First-principles data

Sn$_{2}$PtS$_{2}$Se$_{4}$ in Cm, No. 8, 2D sheet, 2 layers thick | rev-vdW-DF2 (remark: doubtful) | E$_{vac}$ − E$_{CBM}$: 5.12 eV
WMoS$_{2}$Se$_{2}$ in Pm, No. 6, 2D sheet, 2 layers thick | rev-vdW-DF2 (remark: doubtful) | E$_{vac}$ − E$_{CBM}$: 5.17 eV
diamond cubic silicon, (111)-oriented surface, H-terminated 12.5 Å slab | PBE | E$_{vac}$ − E$_{CBM}$: 3.78 eV
InAl2PAs2 in Imm2, (100) surface, 8.2 Å film | PBE | E$_{vac}$ − E$_{CBM}$: 4.06 eV
rock-salt lead telluride in Fm$\bar{3}$m, No. 225, (001)-oriented surface, film thickness 16.1 Å | HSE06@PBE | E$_{vac}$ − E$_{CBM}$: 3.58 eV [experiment: PbTe (Fm-3m): electron affinity 4.7 eV]
Li$_{2}$ClF in P4/mmm, No. 123, (110)-oriented surface, film thickness 11.8 Å | PBEsol | E$_{vac}$ − E$_{CBM}$: 1.10 eV
rock-salt tin monoselenide, (001)-oriented surface, film thickness 6.0 Å | HSE06 | E$_{vac}$ − E$_{CBM}$: 3.10 eV [experiment: SnSe (orthorhombic (GeS-type, Pnma)): electron affinity 4.03 eV ((100) face, photoemission plus optical absorption)]
Sn2GeSe6, neutral Sn vacancy in a sheet, 27-atom cell | PBE+D3(BJ) (remark: doubtful) | E$_{vac}$ − E$_{CBM}$: 4.92 eV
Bi$_{2}$InSbTe$_{6}$ in Pm, No. 6, 2D sheet, 2 layers thick | PBE+D3 (remark: doubtful) | E$_{vac}$ − E$_{CBM}$: 4.83 eV
antifluorite magnesium germanide in Fm$\bar{3}$m, No. 225, (111)-oriented surface, film thickness 14.7 Å | rSCAN | E$_{vac}$ − E$_{CBM}$: 2.72 eV
BN in P-6m2, sheet, 3 layers | MS2 | E$_{vac}$ − E$_{CBM}$: 1.02 eV [experiment: BN (cubic, F-43m): electron affinity -0.3 eV]
CdZnSe$_{2}$ in R3m, No. 160, (11$\bar{2}$0)-oriented surface, film thickness 8.1 Å | PBE+D3(BJ) | E$_{vac}$ − E$_{CBM}$: 3.96 eV
Sn$_{2}$Pt$_{2}$Se$_{7}$S, 2D sheet | PBEsol (remark: doubtful: the reference from which the result counts may be unsound) | E$_{vac}$ − E$_{CBM}$: 4.58 eV
Zn$_{2}$As$_{3}$I in C2/c, No. 15, (001)-oriented surface, film thickness 3.9 Å | PBE | E$_{vac}$ − E$_{CBM}$: 3.85 eV
tin disulfide, 2D sheet | PBEsol | E$_{vac}$ − E$_{CBM}$: 5.20 eV
alpha-cadmium sulphate in Pmn2$_{1}$, No. 31, (100)-oriented surface, film thickness 6.5 Å | LDA | E$_{vac}$ − E$_{CBM}$: 5.07 eV
Pb5Se4Te in C2/m, (110) surface, 8.2 Å film | r²SCAN | E$_{vac}$ − E$_{CBM}$: 3.57 eV
β-gallium(III) oxide, (100)-oriented surface, film thickness 17.9 Å | PW91 | E$_{vac}$ − E$_{CBM}$: 4.81 eV [experiment: electron affinity 4 eV (single crystal, (100) face, photoemission spectroscopy)]
RbBSe$_{3}$ in P2$_{1}$/c, No. 14, (010)-oriented surface, film thickness 18.4 Å | MS2 | E$_{vac}$ − E$_{CBM}$: 1.86 eV
Ga$_{5}$PAs$_{4}$ in R3m, No. 160, (11$\bar{2}$0)-oriented surface, film thickness 4.0 Å | PBE | E$_{vac}$ − E$_{CBM}$: 3.70 eV
SiGe in Iba2, No. 45, (100)-oriented surface, H-terminated 6.8 Å slab | LDA | E$_{vac}$ − E$_{CBM}$: 3.80 eV
BiSbSTe2 in R3m, sheet, 2 layers | LDA+SOC (remark: doubtful) | E$_{vac}$ − E$_{CBM}$: 5.00 eV
CsLi$_{2}$Cl$_{3}$ in Cmcm, No. 63, (110)-oriented surface, film thickness 21.9 Å | PBEsol | E$_{vac}$ − E$_{CBM}$: 1.63 eV
wurtzite magnesium telluride, (11$\bar{2}$0)-oriented surface, film thickness 16.0 Å | r²SCAN | E$_{vac}$ − E$_{CBM}$: 2.91 eV
Pb$_{5}$S$_{2}$Se$_{3}$ in C2/m, No. 12, (110)-oriented surface, film thickness 12.3 Å | LDA | E$_{vac}$ − E$_{CBM}$: 4.03 eV
gallium phosphate in I$\bar{4}$, No. 82, (100)-oriented surface, film thickness 4.9 Å | PBE0@PBE | E$_{vac}$ − E$_{CBM}$: 4.27 eV
SnGeSb4Se8 in Cm, sheet, 1 layer | LDA (remark: doubtful) | E$_{vac}$ − E$_{CBM}$: 4.98 eV
TiSn3Se8 in P2/m, sheet, 2 layers | PBE+D3(BJ) | E$_{vac}$ − E$_{CBM}$: 5.78 eV
2H-germanium carbide, (10$\bar{1}$0)-oriented surface, H-terminated 8.4 Å slab | revPBE+D3(BJ) | E$_{vac}$ − E$_{CBM}$: 1.45 eV
GeSb$_{2}$S$_{2}$Te$_{2}$ in R3m, No. 160, 2D sheet, 1L nanosheet | rev-vdW-DF2 (remark: doubtful) | E$_{vac}$ − E$_{CBM}$: 5.63 eV
tetragonal STO in I4/mcm, No. 140, (100)-oriented surface, film thickness 11.1 Å | r²SCAN+D3(BJ)-ATM | E$_{vac}$ − E$_{CBM}$: 3.61 eV [experiment: SrTiO3 (perovskite, Pm-3m): electron affinity 4.1 eV (single crystal)]
MgHgSeTe in R3m, No. 160, (11$\bar{2}$0)-oriented surface, film thickness 6.7 Å | r²SCAN | E$_{vac}$ − E$_{CBM}$: 3.79 eV